An isolated Hg solute atom in triclinic Ag40Au15Hg [P1, triclinic] was studied in r2SCAN (remark: with the Hg on Ag), where its heat of solution of the dopant equals 0.08 eV, its heat of solution of the dopant at saturation equals 0.08 eV, its change of volume by one atom of the dopant equals 3.7 Å³ and its binding energy of the dopant with a vacancy equals 0.16 eV.

A hydrogen interstitial (H_i) in hexagonal Zr5CuBi3 [P63/mcm, hexagonal] was studied in r2SCAN+rVV10, where its binding energy of one added H atom equals 0.32 eV, its volume that one added H atom takes up equals 2.5 Å³ and its change of the cell's net moment with one H atom added equals 0.00 μB.

Mn3WO6 [R3] was studied in r2SCAN, where its magnetic moment equals 0.00 μB per atom.

Within HSE06 with spin-orbit coupling, Ca3Au2Bi2 [Immm] is found to have a computed band gap of 0.00 eV.

Within GW (G₀W₀@r2SCAN), orthorhombic divanadium pentoxide [Pnma, orthorhombic] is found to have a computed band gap of 3.70 eV. In the lab, V2O5 (Pmmn) shows a band gap of 2.2 eV.

Within r2SCAN, orthorhombic MgPtZn [Cmcm, orthorhombic] is found to have a volume of 16.6 Å³ per atom.

Within HSE06, cubic Al4GeS4 [F-43m, cubic] is found to have a computed band gap of 3.69 eV.

Within r2SCAN, tetragonal CsZn4P3 [P4/mmm, tetragonal] is found to have a volume of 21.4 Å³ per atom. When it is measured, the volume is 21.56 Å³/atom (200 K, diffraction).

Within HSE06+D3, PdSe2O5 [C2/c] is found to have a computed least direct gap of 3.00 eV, a computed band gap with spin-orbit coupling of 2.98 eV, a density of 4.99 g/cm³ and an energy above competing phases of -17 meV/atom.

a (10-10)-oriented trigonal In2BiSe surface [P-3m1, trigonal] was studied in r2SCAN+rVV10, where its surface energy equals 0.45 J/m².

a (001)-oriented orthorhombic BaCd(SeO3)2 surface [Pnma, orthorhombic] was studied in r2SCAN, where its semilocal ionisation energy equals 6.13 eV and its semilocal electron affinity equals 2.42 eV.

Within r2SCAN+rVV10, the (221) surface of PaB4 [P4/mbm] is found to have a surface energy of 2.42 J/m².

a (010)-oriented orthorhombic Ti5Os surface [Cmmm, orthorhombic] was studied in r2SCAN, where its work function equals 4.34 eV.

Within r2SCAN, α-neodymium metaborate (remark: 4f moments left out) is found to have a magnetic moment of 0.00 μB per atom.

a (331)-oriented half-Heusler MnNiSb surface was studied in r2SCAN, where its surface energy equals 1.36 J/m².

tetragonal Ti3Nb2 [I4/mmm, tetragonal] was studied in optB86b-vdW, where its density equals 6.41 g/cm³, its energy above competing phases equals 75 meV/atom and its states at Fermi level equals 1.69 per eV per atom.